Computed values

At the PBEsol level, ZnGeN2 in R3m shows a volume of 11.5 Å³ per atom. Experimentally, ZnGeN2 (Pna21) has a volume of 11.40 Å³/atom (diffraction). At the PBE level, Al4As3P in P-43m shows a volume of 22.8 Å³ per atom. At the PBE level, Hf2ZrTiO8 in P-42m shows a volume of 10.9 Å³ per atom. At the PBE+D3(BJ) level, β-Si<sub>3</sub>N<sub>4</sub> in P6<sub>3</sub>/m, No. 176 shows a volume of 10.5 Å³ per atom. Experiment gives it a volume of 10.39 Å³/atom (200 K, diffraction). At the PBE level, trigonal LiNbO<sub>3</sub> shows a volume of 10.9 Å³ per atom. When it is measured, the volume is 10.55 Å³/atom (diffraction). According to GFN1-xTB (tight binding), α-Ge has a volume of 24.4 Å³ per atom. Measurements on it find a volume of 22.63 Å³/atom (298 K, diffraction). At the PET-OMat-S (machine-learned potential) level, layered perovskite Sr<sub>2</sub>VO<sub>4</sub> shows a volume of 13.9 Å³ per atom. As measured, Sr2VO4 (I4/mmm) has a volume of 13.22 Å³/atom (diffraction). At the bond-order (force field) level, wurtzite GaAs shows a volume of 22.7 Å³ per atom. Experimentally, GaAs (F-43m) has a volume of 22.59 Å³/atom (diffraction). According to PBE, trigonal ordered Cd<sub>0.5</sub>Hg<sub>0.5</sub>Se<sub>0.5</sub>Te<sub>0.5</sub> in P3m1, No. 156 has a volume of 33.4 Å³ per atom. At the MACE-MPA-0+D3(BJ) (machine-learned potential) level, rutile HfO<sub>2</sub> in P4<sub>2</sub>/mnm, No. 136 shows a volume of 12.6 Å³ per atom. When HfO2 (P21/c) is measured, the volume is 11.53 Å³/atom (diffraction). At the optB86b-vdW level, cubic Tl<sub>6</sub>NbAsSe<sub>8</sub> in P-43m, No. 215 shows a volume of 30.0 Å³ per atom. At the r2SCAN level, monoclinic ordered Ga<sub>0.8</sub>Al<sub>0.2</sub>P<sub>0.4</sub>As<sub>0.6</sub> in Cm, No. 8 shows a volume of 21.7 Å³ per atom. According to PET-OMat-S (machine-learned potential), monoclinic ordered NiAl<sub>0.5</sub>In<sub>2.5</sub> in P2/m, No. 10 has a volume of 20.9 Å³ per atom. At the GFN1-xTB (tight binding) level, orthorhombic Co<sub>2</sub>RuNi<sub>2</sub>Si<sub>10</sub> in Imm2, No. 44 shows a volume of 14.6 Å³ per atom. According to PET-OMAD-S (machine-learned potential), cubic ScGa<sub>2</sub> in Fd-3m, No. 227 has a volume of 17.0 Å³ per atom. Measurements on ScGa2 (Imma) find a volume of 18.06 Å³/atom (diffraction). At the PBEsol level, cubic ZnNi<sub>2</sub>O<sub>4</sub> in Fd-3m, No. 227 shows a volume of 9.7 Å³ per atom.